Simulation summary

## ordered Mg0.5Zn0.5Cl2 (#10), atomically thin sheet, layer count 1
PBE+D3(BJ) results
remark: doubtful
harmonic mean of the directional hole effective masses: 1.114 m_e

## Nb2WVO8 (#35), (010)-oriented surface, 6.8-Å-thick slab
HSE03 results
remark: not the ground state
calculated energy gap: 0.00 eV

## Mn3As2 (#12)
DFT (LDA) results
remark: doubtful: it includes the strain energy of another functional's geometry
formation energy: -0.06 eV/atom

## CuAu-ordered In0.5Ga0.5P
DFT (PBE) results
calculated largest gap near EF: 0.757 eV
calculated energy separation between the highest filled and lowest empty states: 0.757 eV
measured: In0.5Ga0.5P (phase not stated): band gap 1.8 eV

## Pt2GeSi (Pmn21)
PET-OMAD-S (machine-learned potential) results
remark: without LO-TO splitting
ω_max(Γ): 392 cm-1

## β-InGaO3
HSE06@PBE results
calculated Eg^dir: 3.467 eV
measured: band gap 3.3 eV (β-Ga2O3 type, approximate)

## YAl5N6 (#10)
DFT (PBE) results
harmonic mean of the directional hole effective masses: 0.510 m_e

## ScTaC2 (#166), (11-20)-oriented surface, 7.9-Å-thick slab
DFT (PBE) results
remark: doubtful: it includes the strain energy of another functional's geometry
E_surf: 3.21 J/m2

## Sb2Te3 (Pnma)
PET-OMat-S+D3(BJ) (machine-learned potential) results
Voigt–Reuss–Hill shear modulus: 10.00 GPa
Young's modulus (Voigt–Reuss–Hill average): 26.81 GPa
isotropic Poisson ratio (VRH): 0.341
measured: Sb2Te3 (R-3m): shear modulus 18 GPa (polycrystal, 300 K, resonant ultrasound), Young's modulus 45 GPa (polycrystal, 300 K, resonant ultrasound)

## NbPS (#71), (001)-oriented surface, 6.0-Å-thick slab
CHGNet 0.3.0 (machine-learned potential) results
E_surf: 1.05 J/m2

## orthorhombic manganese monophosphide (#62)
rVV10 results
average DOS within approximately ±0.2 eV of the Fermi level: 0.550 states/eV per atom
spin polarization around the Fermi energy: -47.69 %
largest local spin magnetic moment μ_spin: 1.455 μ_B
measured: ordered moment 1.3 μB (for Mn)

## Y2HfO5 (Cmcm), (001) surface, 10.9 Å film
DFT (PBEsol) results
electron affinity χ: 1.29 eV